| formula | symmetry | system | theory | remark | volume [Å³/atom] | measured |
|---|---|---|---|---|---|---|
| hexagonal ordered Al₀.₇₅In₀.₂₅N | P6₃mc | +3% biaxial strain in the (0001) plane | PBEsol | - | 12.0 | - |
| tetragonal YRu₂Si₂ | I4/mmm | - | PBEsol | - | 16.3 | - |
| hexagonal InNbS₄ | P-6m2 | - | PBE+D3(BJ) | - | 20.0 | - |
| orthorhombic Na₂CoGeO₄ | Pmn2₁ | -2% biaxial strain in the (100) plane | SevenNet-l3i5 (machine-learned potential) | - | 13.5 | unstrained Na2CoGeO4 (Pc): volume 13.38 Å³/atom (diffraction) |
| ScFeGe | P-62m | - | r2SCAN | doubtful | 16.5 | - |
| tetragonal W₂AuAl₅ | P4/mmm | at 5 GPa | PET-OMAD-S (machine-learned potential) | - | 14.8 | - |
| tetragonal NaCa | P4/mmm | - | r2SCAN | - | 40.2 | - |
| TiN | - | at 9 GPa | PET-OMat-S (machine-learned potential) | - | 9.3 | TiN (Fm-3m) at ambient pressure: volume 9.51 Å³/atom (diffraction) |
| WC-type VN | P-6m2 | - | PBE | - | 8.6 | VN (Fm-3m): volume 8.82 Å³/atom (293 K, diffraction) |
| cubic Fe₃AlH | Pm-3m | spins ferromagnetic | PBEsol | - | 9.6 | - |
| α-Sn | Fd-3m | +0.75% biaxial strain in the (001) plane | GFN1-xTB (tight binding) | - | 34.6 | unstrained Sn (Fd-3m): volume 34.19 Å³/atom (diffraction) |
| Pb5SeTe4 | R-3m | -3% uniaxial strain along [11-20] | LDA | - | 30.6 | - |
| tetragonal Ba₂SrTi₃O₉ | P4/mmm | -3% uniaxial strain along [100] | rigid-ion Morse (force field) | - | 12.5 | - |
| SnGe | P63mc | +0.8% uniaxial strain along [11-20] | PBE | - | 30.1 | - |
| cubic LaPd₃B | Pm-3m | at 8 GPa | PET-MAD-S 1.6 (machine-learned potential) | - | 15.9 | LaPd3B (Pm-3m) at ambient pressure: volume 15.13 Å³/atom (diffraction) |
| EuSrSeTe | R3m | - | PBE | - | 33.0 | - |
| trigonal MgCdZnO₃ | P-3m1 | P-3m1 order with 33% unlike pairs | SevenNet-l3i5 (machine-learned potential) | - | 11.1 | - |
| tetragonal Ag₂MnGeS₄ | I-42m | - | PET-OMat-S (machine-learned potential) | not the ground state | 19.7 | - |
| trigonal Bi₄P₂Te₅Se | P3m1 | +1% biaxial strain in the (10-10) plane | MACE-MPA-0 (machine-learned potential) | - | 33.0 | - |
| ZrSc5N6 | C2/m | - | SCAN | - | 11.5 | - |
| hexagonal TaWSe₂Te₂ | P-6m2 | +0.75% biaxial strain in the (0001) plane | PBE+D3(BJ) | - | 22.6 | - |
| B2 TiNi | - | - | PBEsol | - | 13.1 | TiNi (P21/m): volume 13.73 Å³/atom (diffraction) |
| trigonal Se | P3₁21 | at 4.5 GPa | PBE | - | 22.9 | Se (P3121) at ambient pressure: volume 26.10 Å³/atom (diffraction) |
| orthorhombic PtTiSi₂ | Pmn2₁ | - | AM05 | - | 15.1 | - |